Computed values

| Crystal | Symmetry | System | experiment | Functional | Remark | Result |
|---|---|---|---|---|---|---|
| Co9NiIr2 | P-62m, No. 189 | - | - | DFT-PBEsol | - | E_form 0.02 eV atom⁻¹ |
| Sn3Ge3Se2S2Te2 | Cm | - | - | hybrid DFT (HSE06) | doubtful: it includes the strain energy of another functional's geometry | E_mix (ref. Sn3Ge3Se4Te2 and Sn3Ge3S4Te2, both Cm) -3.557 meV per atom |
| Ir6Zn3ZrAl2 | Immm, No. 71 | ε_biax = +0.75% in the (100) plane | - | PET-OMat-S (machine-learned potential) | - | lowest ω_opt(Γ) (< 0 if imaginary) 78.47 1/cm |
| V3Zn6Al2Ga | C2/m, No. 12 | ε_biax = -0.75% in the (001) plane | - | r2SCAN+SOC | - | DOS within ~0.4 eV of EF 0.327 states/eV per atom; strain energy 1.406 meV per atom; mean biaxial stress (tension positive) -2.284 GPa |
| SrHfPdAs2 | I-4m2, No. 119 | with the lattice vectors of SrHfNiAs2 | - | PET-OMat-S (machine-learned potential) | without LO-TO splitting | highest-frequency Γ mode without LO–TO splitting 217 1/cm |
| Sr2ZnCuO4 | Amm2 | - | - | DFT-PBEsol | - | E_form -1.88 eV atom⁻¹ |
| VWN2 | Pmm2, No. 25 | - | - | DFT-PBEsol | - | polycrystalline transverse sound velocity 4.571 km s⁻¹; Debye temperature from elastic constants 718.3 K |
| Ni2SiO4 spinel | - | ε_biax = -1.6% in the (110) plane | - | SevenNet-0 (machine-learned potential) | - | strain energy 4.711 meV per atom; mean biaxial stress (tension positive) -5.038 GPa |
| Rb2PbZn2S4 | C2/m | - | - | DFT (r2SCAN) | - | CBM effective mass 0.51 mₑ |
| Cu2VS4 | P-42m, No. 111 | - | - | optB88-vdW | - | E_form -0.70 eV atom⁻¹ |
| YSc2InN4 | Cmmm, No. 65 | (001) plane strained biaxially by +1%, remaining dimensions unchanged | - | DFT-PBEsol | - | lowest ω_opt(Γ) (< 0 if imaginary) 97.05 1/cm |
| TiVCo2Sb2 | P-4m2 | - | - | TM | - | DOS within ~0.2 eV of EF 0.639 states/eV per atom; electron spin polarization in an energy window around EF 85.92 %; largest local spin magnetic moment μ_spin 1.119 μB |
| ScAlN2 | P-4m2, No. 115 | external pressure of 4.5 GPa | - | B3LYP | - | calculated energy band gap 3.89 eV |
| AgCuCdSnSe4 | I-4, No. 82 | - | - | PET-OMat-S (machine-learned potential) | - | bulk modulus B 48 GPa |
| GeSi3 | P2/m, No. 10 | ε_biax = -1.5% in the (010) plane | Si0.75Ge0.25 (diamond-type random alloy, Fd-3m): highest zone-centre phonon = 502 cm⁻¹ (film, 300 K, Raman scattering) | optB88-vdW | without LO-TO splitting | highest-frequency Γ mode without LO–TO splitting 504 1/cm |
| Cs2PbSe2O8 | R-3m, No. 166 | - | - | MACE-MPA-0 (machine-learned potential) | - | E_form -1.35 eV atom⁻¹ |
| CsLiMnTe2 | I-4m2, No. 119 | - | - | SevenNet-0 (machine-learned potential) | not the ground state | elastic modulus C44 6.05 GPa; Hill-averaged Poisson ratio 0.333; vL (polycrystal) 2.516 km s⁻¹; polycrystalline transverse sound velocity 1.259 km s⁻¹; Debye temperature from elastic constants 129.6 K |
| Sc4AsSb2Bi | P2/m, No. 10 | ε_biax = -3.6% in the (001) plane | - | hybrid DFT (HSE06) | - | volume 23.4 A^3/atom |
| LaHS2 | P21/m, No. 11 | under uniaxial strain of -2% in the [100] direction | - | HISS | without LO-TO splitting | highest-frequency Γ mode without LO–TO splitting 2784 1/cm |
| CaCdF4 | I41/amd, No. 141 | - | - | SevenNet-0 (machine-learned potential) | - | E_form -3.03 eV atom⁻¹ |
| FrK2F3 | P-3m1 | - | - | DFT-PBEsol | - | Hill shear modulus 14.99 GPa; E_VRH 38.35 GPa; elastic modulus C11 48.45 GPa; elastic modulus C12 18.44 GPa; elastic modulus C13 20.92 GPa |
| CuAlTe2 | Pm, No. 6 | - | - | rVV10 | - | E_form -0.25 eV atom⁻¹ |
| FeGa2O4 | P-3m1, No. 164 | - | - | r2SCAN+rVV10 | - | DOS within ~0.2 eV of EF 0.294 states/eV per atom; electron spin polarization in an energy window around EF -86.73 %; Hill shear modulus 44.24 GPa; E_VRH 117.8 GPa; elastic modulus C11 260.1 GPa; elastic modulus C12 131.4 GPa |
| Ag2CdI4 | I-42m, No. 121 | ε_biax = -2.4% in the (100) plane | - | OFR2 | - | strain energy 2.606 meV per atom; mean biaxial stress (tension positive) -0.437 GPa |
| AlPO2S2 | P1, No. 1 | - | - | DD-RSH-CAM | - | calculated direct gap Eg,dir 6.322 eV |
| Ag2GeTe3 | Cmc21, No. 36 | - | - | DFT-PBEsol | - | E_form -0.01 eV atom⁻¹ |
| Ba2Lu2O5 | P4/mmm, No. 123 | - | - | DFT-PBEsol | without LO-TO splitting | highest-frequency Γ mode without LO–TO splitting 723 1/cm |
| Au2HgSiSSe3 | Cm, No. 8 | - | - | DFT-PBEsol | doubtful: it relaxed to a cell whose proportions differ from the given one's by over 8% | direction-averaged hole mass mh (harmonic mean) 0.390 mₑ |
| TiZnIn2 | P4/mmm, No. 123 | - | - | DFT-PBEsol | - | volume 18.1 A^3/atom |
| Hf2TiVN2 | Pm, No. 6 | - | - | PBEsol+DMFT | - | highest long-lived on-site d-electron moment in the paramagnetic (PM) phase 0.307 μB; largest instantaneous d-electron local moment 1.890 μB; quasiparticle mass enhancement 1.226 |
| ZrAgPdAl | I-4m2, No. 119 | with the lattice vectors of ZrRhPdAl | - | DFT (r2SCAN) | - | ab-plane ρ × λ 19.40 10⁻¹⁶ Ω m²; out-of-plane (c-axis) ρλ product 26.55 10⁻¹⁶ Ω m² |
| ZrV2Ru3 | P4/mmm, No. 123 | - | - | optB88-vdW | - | calculated energy band gap 0.00 eV |